Computed values

Formula & Space group & System & experiment & Theory & Remark & Result \\
\hline
tetragonal WO₃ & P4/ncc & Nb replacing W, 1 of 8 replaced & - & r²SCAN & doubtful: the moment doesn't fit the electron count, so bands are partly filled on this k-mesh & net spin moment of the cell 0.693 μB; largest spin moment on one atom 0.079 μB \\
ordered Al₀.₆₂₅Ga₀.₃₇₅Te₀.₅Se₀.₅ & - & two-dimensional crystal & - & HSE06@PBE & doubtful & electron affinity 3.55 eV \\
CuZnO2 & P3m1 & F substituting for O (site 2 of 6), 1 in 18 & - & LDA & - & density of states within about 0.4 eV of the Fermi level 0.614 states/eV per atom \\
w-BN & P63mc & (11-20) surface, 8.9 Å film & BN (hexagonal (h-BN), P63/mmc): smallest direct gap = 6.45 eV (film, doped, 300 K, photocurrent excitation spectroscopy) & PBE & - & calculated smallest direct gap 4.262 eV \\
(100)-oriented W₂MoSi₆ surface & C2/m & 15.7 Å thick layer & - & PBEsol & - & work function 4.47 eV \\
SnBiSbSe4 & R3m & neutral Sb vacancy, 28-atom cell & - & rev-vdW-DF2 & - & mean outward shift of the defect site's first shell of neighbours 0.039 Å; largest shift of a host atom 0.162 Å \\
MnFeNi & P3m1 & Cr substituting for Fe, 11.1% Cr & - & PBEsol & - & density of states within about 0.4 eV of the Fermi level 1.369 states/eV per atom \\
BaCd₂P₂ & P3̄m1 & Ge replacing P, 1 of 12 replaced & undoped BaCd2P2 (P-3m1): band gap = 1.46 eV (powder, photoluminescence) & PBEsol & - & calculated widest gap near the Fermi level 0.414 eV; calculated gap between filled and empty levels 0.000 eV \\
SnSiS4 & P-4m2 & As substituting for S (next to 2 Si), 1 in 16 & - & PBE+D3(BJ) & doubtful & net spin moment of the cell 0.332 μB; largest spin moment on one atom 0.116 μB \\
Cd2HgSTe2 & Imm2 & (010) surface, 8.9 Å film & - & r²SCAN & - & calculated band gap 1.02 eV \\
(101̄0)-oriented alpha-quartz SiO₂ surface & - & 11.4 Å thick layer & surface energy = 1.03 J/m² (quartz, single crystal, (10-10) face, fracture surface energy) & Vashishta (force field) & - & surface energy 0.33 J/m² \\
hübnerite (MnWO₄) & - & (001) surface, 10.0 Å thick layer & - & HSE06 & - & calculated band gap 2.66 eV \\
C54 TiSi2 & Fddd & (010) surface, 6.1 Å film & - & LDA & doubtful: it includes the strain energy of another functional's geometry & surface energy 2.31 J/m² \\
(112̄0)-oriented PtNiAl₃ surface & P3m1 & 6.2 Å thick layer & - & LDA & doubtful: it includes the strain energy of another functional's geometry & surface energy 1.77 J/m² \\
MgCd2Pr & Fm-3m & - & - & MACE-MPA-0 (machine-learned potential) & - & volume 25.0 Å³ per atom \\
TiVO4 & Cmmm & - & - & RPBE & - & calculated band gap 0.00 eV \\
(001)-oriented tetragonal scheelite BiVO₄ surface & - & 5.9 Å thick layer & - & PBE & - & mean distance to the nearest neighbour 1.825 Å; distance between the film's outermost nuclei 4.645 Å; shortest distance between two atoms 1.661 Å \\
AlInGa₁₀Te₁₀Se₂ & - & two-dimensional crystal & - & r²SCAN & doubtful & ionization potential 5.47 eV \\
r-TiAl₂ & - & - & - & LDA & doubtful: it includes the strain energy of another functional's geometry & formation energy -0.46 eV per atom \\
KYS₂ & R3̄m & As replacing S, 7.14% As-doped & - & r²SCAN & - & net spin moment of the cell 0.999 μB; largest spin moment on one atom 0.334 μB \\
(001)-oriented CoPtNi₂Si₄ surface & P2₁/m & 7.7 Å thick layer & - & PBE & - & density of states within about 0.2 eV of the Fermi level 0.467 states/eV per atom \\
(001)-oriented monoclinic HfO₂ surface & - & 7.8 Å thick layer & HfO2 (phase not stated): electron affinity = 2.7 eV & PBE & - & electron affinity 3.05 eV \\
(112̄0)-oriented Ba₂AgAuBi₂ surface & P6̄m2 & 10.0 Å thick layer & - & PBE & - & surface energy 0.53 J/m² \\
In2PBr & Pmn21 & sheet, 1 layer & - & PBEsol+D3 & - & electron affinity 5.06 eV \\
KTiSn₂O₆ & Amm2 & - & - & PBEsol & - & volume 19.4 Å³ per atom \\
(0001)-oriented Ga₂Se₃ surface & P6₁22 & 16.0 Å thick layer & - & PBEsol & - & ionization potential 5.82 eV \\
L12 LaTl₃ & - & Cd replacing Tl, 1 of 24 replaced & - & PBEsol & - & density of states within about 0.4 eV of the Fermi level 0.444 states/eV per atom \\
ZnCl2 & P42/nmc & sheet, 2 layers & - & r²SCAN+D3(BJ) & - & electron affinity 3.35 eV \\
ordered Sc₀.₇₅Ga₀.₅Al₀.₇₅BN₃ & P3 & - & - & PBEsol & - & mean electron effective mass 0.72 electron masses \\
(001)-oriented Ni₂Cu₃ surface & Immm & 6.2 Å thick layer & - & PBEsol & - & surface energy 2.04 J/m² \\
BiNbO4 & P2/c & (010) surface, 5.7 Å film & - & HSE06@PBE & - & ionization potential 8.11 eV \\
(112̄0)-oriented In₄NP₂As surface & R3m & 4.1 Å thick layer & - & PET-OMat-S+D3(BJ) (machine-learned potential) & - & surface energy 0.56 J/m² \\